Simulation summary

r²SCAN+rVV10 predicts that NaCdBi [P63mc] has a bulk elastic modulus of 37 GPa.
G₀W₀@r²SCAN, with r²SCAN's spin-orbit correction gives PbMg2O4 [Pmma] (light: lamp, lifetime: 1, gap: G0W0, bands: semilocal) a theoretical band-gap energy (E_g) in the PV cell of 2.21 eV.
r2SCAN predicts that Sr2Zn2TiN4 [Ccce] has a theoretical direct band gap of 2.60 eV.
r2SCAN gives RuB2 [Pmmn] a volume of 9 A^3/atom. Experiment gives it a volume of 8.97 Å³/atom (diffraction).
r2SCAN predicts that Y3Ni6N [P21/m] has a formation energy from the elements of -0.6 eV atom⁻¹.
r2SCAN predicts that MnPt4Ag [P4/mmm] has a net magnetic moment μ of 0.8 μB/atom.
r²SCAN+rVV10 predicts that Tl3GaSb4 [Pm] has a net magnetic moment μ of 0.0 μB/atom.
r2SCAN gives Mn4Rh3Pt (100) [P4/mmm] a γ_surf of 2.2 J m-2.